Simulation summary

cubic tin nitride SnN2 (space group Pa-3, No. 205)
functional: LAK
remark: doubtful: it includes the strain energy of another functional's geometry
formation energy: 0.34 eV atom⁻¹

tetragonal InBSb2 (space group P-4m2, No. 115), -2% [100] uniaxial strain
functional: r²SCAN
cell volume per atom: 25.6 Å³ per atom

monoclinic platinum silicide PtSi (space group C2/m, No. 12)
functional: HSE06
cell volume per atom: 16.0 Å³ per atom
measured: PtSi (Pnma): volume 14.95 Å³/atom (diffraction)

ZnIn2S2Se2 (space group P1), at 2 GPa
functional: r²SCAN
lowest zone-centre optic mode frequency (negative when imaginary): 73.58 1/cm

cubic TiRu3 intermetallic (space group Pm-3m, No. 221)
functional: r²SCAN
remark: without LO-TO splitting
highest-frequency Γ mode without LO–TO splitting: 233 1/cm

triclinic Ag4Hg2Si2Te5Se3 (space group P1, No. 1)
functional: r²SCAN
bulk modulus B: 31 GPa

tetragonal RhAl7 intermetallic (space group P4/mmm, No. 123)
functional: r²SCAN
remark: without LO-TO splitting
highest-frequency Γ mode without LO–TO splitting: 366 1/cm

rhombohedral SrBaNBr (space group R-3m, No. 166)
functional: LDA
remark: without LO-TO splitting
highest-frequency Γ mode without LO–TO splitting: 441 1/cm

tetragonal TaCu2Al intermetallic (space group P4/mmm, No. 123)
functional: PBEsol
bulk modulus B: 168 GPa

tetragonal V2Ni3 intermetallic (space group I4/mmm, No. 139)
functional: r²SCAN
remark: without LO-TO splitting
highest-frequency Γ mode without LO–TO splitting: 304 1/cm

t-Se, under biaxial strain of -3% in the (10-10) plane, other dimensions fixed
functional: PBEsol+D3(BJ)
remark: doubtful: the gap is so narrow that the bands may be crossed or inverted
calculated bandgap energy: 0.05 eV
measured: unstrained Se (hexagonal selenium, P3121): band gap 1.8 eV (quoted experimental value)

rhombohedral Ge5S4Se (space group R-3m, No. 166)
functional: HSE06
formation energy: -0.13 eV atom⁻¹